DFT results

At the DFT (r2SCAN) level, Cs2AgCuF6 [P4_2/mnm, #136] shows a maximum atomic magnetic moment μ_max of 0.76 Bohr magnetons and a saturation magnetic polarisation Js of 0.00 T.

According to DFT (r2SCAN), Ba4Gd2Co2O11 [C2, #5] has a maximum atomic magnetic moment μ_max of 6.77 Bohr magnetons and a saturation magnetic polarisation Js of 0.15 T.

According to DFT (r2SCAN), TiVMo2O6 [R3, #146] has a maximum atomic magnetic moment μ_max of 1.78 Bohr magnetons, a saturation magnetic polarisation Js of 0.00 T and a magnetic energy difference ΔE = E_other − EFM (lowest-energy other order) of -268 meV per magnetic atom.

According to DFT (r2SCAN), NaMn2SbPo [I4_1md, #109] has a maximum atomic magnetic moment μ_max of 4.21 Bohr magnetons, a saturation magnetic polarisation Js of 0.00 T and a magnetic energy difference ΔE = E_other − EFM (lowest-energy other order) of -319 meV per magnetic atom.

According to DFT (r2SCAN), Gd3HgN [Pm-3m, #221] has a maximum atomic magnetic moment μ_max of 7.02 Bohr magnetons, a saturation magnetic polarisation Js of 0.00 T, a magnitude of the spin polarization at the Fermi level of 0.0 % and a magnetic energy difference ΔE = E_other − EFM (lowest-energy other order) of -2.9 meV per magnetic atom.

In the lab, CaMn2P2 (P-3m1) shows an ordered moment of 4.2 μB (for Mn, give or take 0.5, at a low temperature, by neutron diffraction, on a single crystal). According to HSE06+D3, CaMn2P2 [P-3m1, #164] has a maximum atomic magnetic moment μ_max of 4.13 Bohr magnetons and a saturation magnetic polarisation Js of 0.00 T.

At the PBE+U level, CsCr2F6 [Imma, #74] shows a maximum atomic magnetic moment μ_max of 3.10 Bohr magnetons, a saturation magnetic polarisation Js of 0.53 T and a magnetic energy difference ΔE = E_other − EFM (lowest-energy other order) of 4 meV per magnetic atom.

At the r2SCAN+U level, Cr2VMoO8 [Imm2] shows a maximum atomic magnetic moment μ_max of 2.38 Bohr magnetons, a saturation magnetic polarisation Js of 0.66 T and a magnetic energy difference ΔE = E_other − EFM (lowest-energy other order) of 1 meV per magnetic atom.

At the DFT (r2SCAN) level, CuGeO3 (copper germanate) [Pnma, #62] shows a maximum atomic magnetic moment μ_max of 0.64 Bohr magnetons, a saturation magnetic polarisation Js of 0.00 T and a magnetic energy difference ΔE = E_other − EFM (lowest-energy other order) of -49 meV per magnetic atom.

At the DFT (PBE) level, CsPb [Pm-3m, #221] shows a maximum atomic magnetic moment μ_max of 1.81 Bohr magnetons and a saturation magnetic polarisation Js of 0.27 T.

According to DFT (r2SCAN), Ir2MnAl [P4/mmm] has a maximum atomic magnetic moment μ_max of 3.84 Bohr magnetons, a saturation magnetic polarisation Js of 0.00 T, a magnitude of the spin polarization at the Fermi level of 0.0 % and a magnetic energy difference ΔE = E_other − EFM (lowest-energy other order) of -63 meV per magnetic atom.

According to DFT (r2SCAN), NiRh2Se4 [C2/m, #12] has a maximum atomic magnetic moment μ_max of 1.06 Bohr magnetons, a saturation magnetic polarisation Js of 0.00 T, a magnitude of the spin polarization at the Fermi level of 0.0 % and a magnetic energy difference ΔE = E_other − EFM (lowest-energy other order) of -51 meV per magnetic atom.

At the DFT (PBE) level, KMn2O4 [C2/m, #12] shows a maximum atomic magnetic moment μ_max of 2.67 Bohr magnetons, a saturation magnetic polarisation Js of 0.04 T, a magnitude of the spin polarization at the Fermi level of 18 % and a magnetic energy difference ΔE = E_other − EFM (lowest-energy other order) of -11 meV per magnetic atom.

At the DFT (r2SCAN) level, KFeOSe [Ima2, #46] shows a maximum atomic magnetic moment μ_max of 3.28 Bohr magnetons, a saturation magnetic polarisation Js of 0.00 T and a magnetic energy difference ΔE = E_other − EFM (lowest-energy other order) of -509 meV per magnetic atom.

According to r2SCAN+rVV10, FeNiP [P4/nmm, #129] has a maximum atomic magnetic moment μ_max of 2.43 Bohr magnetons, a saturation magnetic polarisation Js of 0.00 T, a magnitude of the spin polarization at the Fermi level of 0.0 % and a magnetic energy difference ΔE = E_other − EFM (lowest-energy other order) of -145 meV per magnetic atom.

At the DFT (r2SCAN) level, Ra2PdTeO6 [C2/m] shows a maximum atomic magnetic moment μ_max of 1.20 Bohr magnetons, a saturation magnetic polarisation Js of 0.00 T and a magnetic energy difference ΔE = E_other − EFM (lowest-energy other order) of -21 meV per magnetic atom.

According to DFT (r2SCAN), MgMnAu2 [Fm-3m] has a maximum atomic magnetic moment μ_max of 4.23 Bohr magnetons, a saturation magnetic polarisation Js of 0.74 T, a magnitude of the spin polarization at the Fermi level of 26 % and a magnetic energy difference ΔE = E_other − EFM (lowest-energy other order) of 14 meV per magnetic atom.

According to hybrid DFT (HSE06), Ac2NiCoO6 [R-3, #148] has a maximum atomic magnetic moment μ_max of 1.63 Bohr magnetons, a saturation magnetic polarisation Js of 0.30 T and a magnetic energy difference ΔE = E_other − EFM (lowest-energy other order) of 7 meV per magnetic atom.

According to DFT (r2SCAN), CoPd2Se4 [C2/m, #12] (remark: the magnetic order is undecided) has a maximum atomic magnetic moment μ_max of 1.07 Bohr magnetons, a saturation magnetic polarisation Js of 0.08 T, a magnitude of the spin polarization at the Fermi level of 11 % and a magnetic energy difference ΔE = E_other − EFM (lowest-energy other order) of 3 meV per magnetic atom.

According to DFT (r2SCAN), Lu2YFe3Al3 [R-3m, #166] has a maximum atomic magnetic moment μ_max of 2.55 Bohr magnetons, a saturation magnetic polarisation Js of 0.00 T, a magnitude of the spin polarization at the Fermi level of 0.0 % and a magnetic energy difference ΔE = E_other − EFM (lowest-energy other order) of -28 meV per magnetic atom.

According to DFT (r2SCAN), MnZrF6 [Imma] has a maximum atomic magnetic moment μ_max of 4.10 Bohr magnetons, a saturation magnetic polarisation Js of 0.00 T and a magnetic energy difference ΔE = E_other − EFM (lowest-energy other order) of -19 meV per magnetic atom.

At the r2SCAN+rVV10 level, CuMnO3 [P-1, #2] shows a maximum atomic magnetic moment μ_max of 2.42 Bohr magnetons, a saturation magnetic polarisation Js of 0.49 T and a magnetic energy difference ΔE = E_other − EFM (lowest-energy other order) of 15.7 meV per magnetic atom.

At the r2SCAN+U level, double perovskite La2MnCrO6 shows a maximum atomic magnetic moment μ_max of 3.26 Bohr magnetons, a saturation magnetic polarisation Js of 0.00 T and a magnetic energy difference ΔE = E_other − EFM (lowest-energy other order) of -17 meV per magnetic atom.

According to r2SCAN+U, Mn3(AsO4)2 [C2/m] has a maximum atomic magnetic moment μ_max of 4.30 Bohr magnetons, a saturation magnetic polarisation Js of 0.00 T and a magnetic energy difference ΔE = E_other − EFM (lowest-energy other order) of -44 meV per magnetic atom.

At the hybrid DFT (HSE06) level, Mn3(BO3)2 (manganese orthoborate) [Cc, #9] shows a maximum atomic magnetic moment μ_max of 4.15 Bohr magnetons, a saturation magnetic polarisation Js of 0.00 T and a magnetic energy difference ΔE = E_other − EFM (lowest-energy other order) of -51 meV per magnetic atom.

According to r2SCAN+U, Ba3VO3(BO3) [P2_1/c, #14] has a maximum atomic magnetic moment μ_max of 1.27 Bohr magnetons, a saturation magnetic polarisation Js of 0.00 T and a magnetic energy difference ΔE = E_other − EFM (lowest-energy other order) of -189 meV per magnetic atom.

At the DFT (r2SCAN) level, Ba2AgSbO6 [Fm-3m] (remark: the magnetic order is undecided) shows a maximum atomic magnetic moment μ_max of 0.36 Bohr magnetons, a saturation magnetic polarisation Js of 0.00 T, a magnitude of the spin polarization at the Fermi level of 0.0 % and a magnetic energy difference ΔE = E_other − EFM (lowest-energy other order) of -0.9 meV per magnetic atom.

At the r2SCAN+rVV10 level, Ba2MnSb2 [Ibam] shows a maximum atomic magnetic moment μ_max of 4.19 Bohr magnetons, a saturation magnetic polarisation Js of 0.00 T and a magnetic energy difference ΔE = E_other − EFM (lowest-energy other order) of -125 meV per magnetic atom.

At the r2SCAN+rVV10 level, NiFeS2 [Pccm, #49] shows a maximum atomic magnetic moment μ_max of 2.69 Bohr magnetons, a saturation magnetic polarisation Js of 0.00 T, a magnitude of the spin polarization at the Fermi level of 0.0 % and a magnetic energy difference ΔE = E_other − EFM (lowest-energy other order) of -154.4 meV per magnetic atom.

According to DFT (r2SCAN), Cu9O8 [Pmmm, #47] has a maximum atomic magnetic moment μ_max of 0.58 Bohr magnetons, a saturation magnetic polarisation Js of 0.00 T and a magnetic energy difference ΔE = E_other − EFM (lowest-energy other order) of -33 meV per magnetic atom.

At the DFT (r2SCAN) level, CoFeSe4 [P2_1/c, #14] shows a maximum atomic magnetic moment μ_max of 1.18 Bohr magnetons, a saturation magnetic polarisation Js of 0.12 T, a magnitude of the spin polarization at the Fermi level of 96 % and a magnetic energy difference ΔE = E_other − EFM (lowest-energy other order) of 23 meV per magnetic atom.

According to DFT (r2SCAN), Re2FeSi [Fm-3m, #225] has a maximum atomic magnetic moment μ_max of 2.56 Bohr magnetons, a saturation magnetic polarisation Js of 0.00 T, a magnitude of the spin polarization at the Fermi level of 0.0 % and a magnetic energy difference ΔE = E_other − EFM (lowest-energy other order) of -6.8 meV per magnetic atom.